Simulation summary

| compound | space group | case | functional | remark | result | observed |
|---|---|---|---|---|---|---|
| L10 AuCu | P4/mmm | +2% uniaxial strain along [110], other dimensions held | rVV10+SOC | - | lowest zone-centre optic mode frequency (negative when imaginary) 125.7 1/cm | - |
| In1 Li2 Mg1 | Fm-3m | - | DFT-HSE06 | - | N(E) within ~0.2 eV of E_F 0.259 states/eV per atom; average Fermi velocity 11.73 10⁵ m/s | - |
| Al1 Pb3 | Pm-3m | - | DFT-PBEsol | doubtful | N(E) within ~0.4 eV of E_F 0.568 states/eV per atom; isotropic shear modulus μ (Hill approximation) 9.05 GPa; Hill-averaged Young's modulus 25.53 GPa; VRH Poisson's ratio 0.411; isotropic aggregate V_P 2.474 km s⁻¹; polycrystalline shear wave velocity 0.963 km s⁻¹ | - |
| S1 Zn1 | P63mc | at 2.5 GPa | DFT-r2SCAN | - | calculated E_gap 2.85 eV | S1 Zn1 (zincblende, F-43m) at ambient pressure: band gap = 3.66 eV (300 K) |
| Pd1 Rh1 | P-3m1 | - | DFT-HSE06 | - | V/N 14.3 Å³ per atom | - |
| La3ScS4 | Pm-3m | - | SevenNet-0 (machine-learned potential) | - | polycrystalline shear wave velocity 2.417 km s⁻¹; Θ_D (elastic) 281.1 K | - |
| Ag1 Mg1 Zr4 | P4/mmm | - | DFT (LDA) | - | ΔH_f -0.07 eV/atom | - |
| C1 Ga1 Hf1 Sc2 | P4/mmm | - | DFT (LDA) | - | V/N 16.7 Å³ per atom | - |
| Au4 In3 Zn1 | P4/mmm | - | GAM | - | V/N 20.6 Å³ per atom | - |
| ordered Cd0.5Zn0.5S | R3m | - | AM05+U | - | V/N 21.7 Å³ per atom | - |
| Zn3SnS4 | P4/mmm | - | DFT-r2SCAN | - | density 5.018 g/cm3; mean NN distance 2.485 Å; a-axis length 3.766 Å; c lattice constant 10.34 Å; average nearest-neighbor distance at the 6-coordinate Zn site 2.620 Å | - |
| Ti1 V4 W1 | F-43m | +2% biaxial strain in the (001) plane | DFT (LDA) | - | V/N 13.8 Å³ per atom | - |
| SrCaMg4Al2Sn2 | Amm2 | - | PET-MAD-S 1.6 (machine-learned potential) | - | lowest zone-centre optic mode frequency (negative when imaginary) 75.94 1/cm | - |
| Ga1 Li1 Mg2 S4 | I-42m | - | DFT-HSE06 | - | ΔH_f -1.34 eV/atom | - |
| Cl3 Cs2 Tl1 | Immm | - | RS-DDH | - | calculated E_gap 6.45 eV | - |
| Co2ZnSn | I4/mmm | - | DFT-PBEsol | - | net spin moment 0.09 μB/atom | - |
| Si1 Ti6 Zn1 | P-6m2 | - | DFT-PBEsol | - | second-order elastic constant C44 64.54 GPa; VRH Poisson's ratio 0.314; isotropic aggregate V_P 6.336 km s⁻¹; polycrystalline shear wave velocity 3.299 km s⁻¹; Θ_D (elastic) 442.6 K | - |
| Sb3GaN2As2 | Cmm2 | - | DFT-PBEsol | - | ΔH_f 0.37 eV/atom | - |
| Cd2 Mg1 Pb1 Se6 Zn2 | Cm | - | DFT-r2SCAN | doubtful | hole effective mass m_h* harmonically averaged over directions 1.638 m0 | - |
| O4 Pt1 Si1 | I41md | - | DFT-PBEsol | doubtful: the cell is unstable against strain in DFT | second-order elastic constant C11 524.0 GPa; second-order elastic constant C12 56.20 GPa; second-order elastic constant C13 164.6 GPa; second-order elastic constant C33 683.3 GPa; second-order elastic constant C44 140.8 GPa | - |
| Hf1 N6 Zr5 | P-6m2 | - | optB86b-vdW | - | N(E) within ~0.4 eV of E_F 0.276 states/eV per atom | - |
| Hf2 N2 S1 | P-3m1 | +0.75% uniaxial strain along [0001] | N12 | - | calculated E_gap 0.85 eV | - |
| Al4 Cu4 Mo3 V1 | I4mm | at 4 GPa | DFT-HSE06 | - | N(E) within ~0.4 eV of E_F 0.319 states/eV per atom | - |
| Co1 Sc2 | I4/mcm | on the lattice of Nb2Co | DFT-r2SCAN | without LO-TO splitting | top zone-centre optical mode 296 1/cm | - |
| ordered Mg0.5Zn1.5Ni | P6/mmm | on the lattice of MgPd2Zn3 | DFT-PBEsol | - | net spin moment 0.00 μB/atom | - |
| As2 Be1 Sr2 | Cmc21 | on the lattice of Sr2BeP2 | DFT-PBEsol | - | N(E) within ~0.2 eV of E_F 0.100 states/eV per atom | - |
| CsKTe | F-43m | - | DFT-PBEsol | - | ε(0) 6.6 | - |
| Bi1 S3 Sc1 | P21/m | - | WC | - | electron band mass 0.72 m0 | - |
| P1 Si1 | R-3m | - | HSE06+D3(BJ) | - | calculated minimum direct energy gap 2.645 eV | P1 Si1 (Cmc21): band gap = 1.71 eV |
| Ag1 As1 Ca1 Sr1 | F-43m | - | DFT-PBEsol | - | ΔH_f -0.70 eV/atom | - |
| Ge1 Mg1 N2 O8 | C2/m | - | DFT-r2SCAN | - | lowest zone-centre optic mode frequency (negative when imaginary) -288.8 1/cm; mean high-frequency relative permittivity 3.659; orientationally averaged refractive index in the long-wavelength limit 1.913 | - |
| La2Y2PSbBi2 | P2/m | - | r2SCAN+SOC | - | N(E) within ~0.2 eV of E_F 0.146 states/eV per atom | - |